{"compound": "MgCu2SiSSe3", "space_group": "Cm", "system": "ε_biax = +1.6% in the (001) plane, all other strains zero", "method": "PBEsol", "theoretical direct band gap [eV]": 0.852}
{"compound": "orthorhombic tridymite (silica)", "space_group": "C222_1", "system": "uniaxial [100] strain of -1%", "experiment": "unstrained SiO2 (P42/mnm): optical gap 8.75 eV (single crystal, 290 K, optical absorption threshold)", "method": "WC", "theoretical direct band gap [eV]": 6.025}
{"compound": "K6AsBi", "space_group": "P-6m2", "system": "(10-10) in-plane biaxial strain of -0.5%", "method": "SCAN+rVV10", "theoretical direct band gap [eV]": 0.430}
{"compound": "C14H12N2S4", "space_group": "P-1", "system": "at 2 GPa", "method": "HSE06+D3", "theoretical direct band gap [eV]": 1.662, "harmonic mean of the directional hole effective masses [m_e]": 3.259}
{"compound": "Pb3STeSe", "space_group": "C2/m", "system": "+2.4% biaxial strain in the (100) plane", "method": "HSE06", "theoretical direct band gap [eV]": 0.923, "ΔE vs. the undeformed cell [meV/atom]": 6.554, "average in-plane stress (σxx + σyy)/2 (tensile > 0) [GPa]": 1.358}
{"compound": "NaInGeS4", "space_group": "I-4", "method": "TASK", "theoretical direct band gap [eV]": 4.019}
{"compound": "CsY2TlTe4", "space_group": "P-6m2", "system": "-1.2% biaxial strain in the (0001) plane", "method": "HSE12", "theoretical direct band gap [eV]": 2.706}
{"compound": "tetragonal PTO", "space_group": "P4mm", "system": "+0.75% shear, axes [110] and [001]", "method": "TASK", "theoretical direct band gap [eV]": 4.029}
{"compound": "alpha-cristobalite germania", "space_group": "P4_12_12", "experiment": "GeO2 (rutile, P42/mnm): optical gap 5.35 eV (direct-allowed transition)", "method": "DD-r2SCANH", "theoretical direct band gap [eV]": 7.884}
{"compound": "Pb3CdTe4", "space_group": "R-3m", "system": "ε_biax = +2.4% in the (0001) plane, all other strains zero", "method": "HSE06", "theoretical direct band gap [eV]": 1.207, "harmonic mean of the directional hole effective masses [m_e]": 0.269, "ΔE vs. the undeformed cell [meV/atom]": 11.08, "average in-plane stress (σxx + σyy)/2 (tensile > 0) [GPa]": 2.148}
{"compound": "AgCuCdSiTe4", "space_group": "I-4", "system": "(001) in-plane biaxial strain of +1.6%", "method": "mTASK", "theoretical direct band gap [eV]": 1.148}
{"compound": "InNbO4", "space_group": "P2/c", "method": "GW (G0W0 from HSE06)", "theoretical direct band gap [eV]": 5.356, "median of the optical transition energies [eV]": 9.364}
{"compound": "Pb4GaTaO8", "space_group": "Cmmm", "system": "pressure: 2 GPa", "method": "GLLB-SC", "theoretical direct band gap [eV]": 3.489}
{"compound": "CdTiN2", "space_group": "I-42d", "system": "lattice parameters set to ZnTiN2 values", "method": "HSE06", "theoretical direct band gap [eV]": 3.811, "harmonic mean of the directional hole effective masses [m_e]": 0.712}
{"compound": "Sr3As2O4Te2", "space_group": "R-3m", "method": "rVV10", "theoretical direct band gap [eV]": 1.611}
{"compound": "K2NaYCl6", "space_group": "R-3", "system": "(0001) in-plane biaxial strain of +1.5%", "method": "HSE06", "theoretical direct band gap [eV]": 6.610, "median of the optical transition energies [eV]": 11.11, "ΔE vs. the undeformed cell [meV/atom]": 1.224, "average in-plane stress (σxx + σyy)/2 (tensile > 0) [GPa]": 0.515}
{"compound": "C5H16N2O10P2", "space_group": "P-1", "method": "LDA", "theoretical direct band gap [eV]": 4.306}
{"compound": "BeCP2", "space_group": "I-42d", "method": "HSE06", "theoretical direct band gap [eV]": 1.678}
{"compound": "α-gallium(III) oxide", "system": "+6.75% shear, axes [11-20] and [1-100]", "experiment": "unstrained Ga2O3 (α (corundum), R-3c): smallest direct gap 5.3 eV", "method": "r2SCAN", "theoretical direct band gap [eV]": 3.563}
{"compound": "Na6AsPS8", "space_group": "Pm", "method": "PBE0", "theoretical direct band gap [eV]": 4.191}
{"compound": "Mo3S4Se2", "space_group": "Cm", "system": "at 6 GPa", "method": "evGW0@PBEsol", "theoretical direct band gap [eV]": 1.369}
{"compound": "Hf2FePtSb2", "space_group": "I-42d", "method": "optB86b-vdW+U", "theoretical direct band gap [eV]": 1.301}
{"compound": "YScIn2N4", "space_group": "R3m", "system": "+3% biaxial strain in the (0001) plane", "method": "PBEsol", "theoretical direct band gap [eV]": 1.103}
{"compound": "C24H16S2", "space_group": "P21/c", "system": "at 2 GPa", "method": "HSE06+D3", "theoretical direct band gap [eV]": 2.452, "harmonic mean of the directional hole effective masses [m_e]": 2.246}